First-principles data

CaCdCu4O6 in Pmm2, #25 / HSE12s / atomic volume 12.0 Å^3/atom
GeNiPd in P4/nmm, #129, under uniaxial strain of +1% in the [001] direction / HSE06 / atomic volume 13.4 Å^3/atom
CdBe3S3Se in Pmm2, +1.5% uniaxial strain along [100] / HSE06+BSE / n(589 nm) with excitonic effects 2.517
BiGa4P3 in P-43m, #215 / r2SCAN / calculated density 5.298 g/cm^3 / mean nearest-neighbour distance 2.433 Å / a 5.668 Å / Bi-site bond length averaged over the 4 nearest neighbours 2.604 Å
BrCdCl5KSb in P1, #1 / PET-OMAD-S (machine-learned potential) / bulk elastic modulus 14 GPa
CsKS in P4/nmm, #129 / PBEsol / static dielectric constant 11.0
NiRu3 in C2/m / HSE06 / E_form 0.24 eV atom⁻¹
GeKP in R3m, #160 / r2SCAN / electron band mass 0.32 m_e
IrRu in I41/amd / r2SCAN / 300 K lattice-scattering resistivity in the basal plane 6.864 μΩ·cm / phonon contribution to the c-axis resistivity at room temperature 7.580 μΩ·cm / electron-phonon coupling strength λ 0.554 / 300 K electron mean free path 6.250 nm
indium orthovanadate-V, (100)-plane biaxial strain: +1.5% / HSE06+BSE / Eb (lowest direct exciton) 0.394 eV / excitation energy of the lowest-lying bright excitonic state 2.542 eV
ZnTa2O6 (zinc tantalate) in P42/mnm, #136, under uniaxial strain of -1.5% in the [001] direction / HSE06 / calculated lowest direct bandgap 4.507 eV; vs experiment: unstrained ZnTa2O6 (Pbcn): band gap 4.36 eV
SeSiZr3 in Cmcm, #63 / PBEsol / Debye temperature ΘD from the average sound velocity 351.1 K
MgTe3Zn2 in Pmn21, #31 / r2SCAN / E_form -0.72 eV atom⁻¹
Ag2ZnSnS4 (AZTS) in I-42m, #121, (110)-plane biaxial strain: -1% / RS-DDH / calculated Eg 1.41 eV
Mg2Zn4SeTe5 in P3m1 / r2SCAN (remark: without LO-TO splitting) / highest phonon wavenumber at q = 0 (without LO–TO splitting) 299 1/cm
Li3NbO4 (trilithium niobate) in I4/mmm, #139, at a pressure of 1.5 GPa / PET-OMAD-S (machine-learned potential) / atomic volume 8.7 Å^3/atom; vs experiment: Li3NbO4 (C2/m) at ambient pressure: volume 9.39 Å³/atom (20 K, diffraction)